neodymium oxide (#60) / a learned potential, on a structure that the potential relaxed and DFT didn't / volume by a learned potential, on a structure that it relaxed and DFT didn't: 15.67 Å³ per atom / formation energy by a learned potential, on a structure that it relaxed and DFT didn't: -3.682 eV per atom / energy above rivals by a learned potential, on a structure that it relaxed and DFT didn't: 57 meV per atom; vs observed: Nd2O3 (A-type, P-3m1): formation enthalpy = -1809 kJ/mol; Nd2O3 (P321): volume = 15.35 Å³/atom (diffraction)
Cu$_{2}$MgO$_{4}$ (copper magnesium oxide) (#12) / DFT (r2SCAN) / density: 5.07 g/cm³ / energy above competing phases: 60 meV/atom / cohesive energy: 4.22 eV/atom
Ag$_{7}$O$_{8}$ (silver oxide) (#225) / DFT (r2SCAN) / energy of formation: -0.10 eV/atom
CsCo$_{2}$F$_{7}$ (cesium cobalt fluoride) (#140) / r2SCAN+U / density: 4.25 g/cm³ / energy above competing phases: 17 meV/atom
full-Heusler CaLi$_{2}$Sn / DFT (r2SCAN) / density: 3.46 g/cm³ / energy above competing phases: -55 meV/atom / cohesive energy: 2.70 eV/atom
CrO$_{3}$Te (#62) / a test of r2SCAN+U's magnetic order (no splitting calculated) / mean altermagnetic splitting in HSE06: 0.000 eV
Ba2ThN2 (P-3m1) / vdW-DF-cx / density: 7.00 g/cm³ / energy above competing phases: 31 meV/atom / states at Fermi level: 0.65 per eV per atom
BiTe2O5Br (P4/mmm) / r2SCAN+rVV10 / volume: 15.1 Å³/atom